Calculated properties

r²SCAN with spin-orbit coupling predicts that ordered Mg0.5Zn0.5Se (I-42d) has a r²SCAN band gap including spin–orbit coupling of 2.52 eV. r²SCAN with spin-orbit coupling predicts that Li2PbGeS4 (I-42m) has a r²SCAN band gap including spin–orbit coupling of 1.74 eV. Experiment gives it a band gap of 2.41 eV. r²SCAN with spin-orbit coupling predicts that TaNbTe2I2 (Cm) has a r²SCAN band gap including spin–orbit coupling of 0.52 eV. r²SCAN with spin-orbit coupling gives Hf2Ge2Te5Se (Cm) a r²SCAN band gap including spin–orbit coupling of 0.14 eV. r²SCAN with spin-orbit coupling gives Nb3TeCl7 (P3m1) a r²SCAN band gap including spin–orbit coupling of 0.89 eV. r²SCAN with spin-orbit coupling gives Pb2AlTaO6 (Fm-3m) a r²SCAN band gap including spin–orbit coupling of 2.80 eV. r²SCAN with spin-orbit coupling predicts that Cs2AgBiCl6 double perovskite (Fm-3m) has a r²SCAN band gap including spin–orbit coupling of 1.80 eV. Experimentally, it has a band gap of 2.77 eV (cubic double perovskite, powder, optical absorption). r²SCAN with spin-orbit coupling gives AlGeTe (R-3m) a r²SCAN band gap including spin–orbit coupling of 0.83 eV.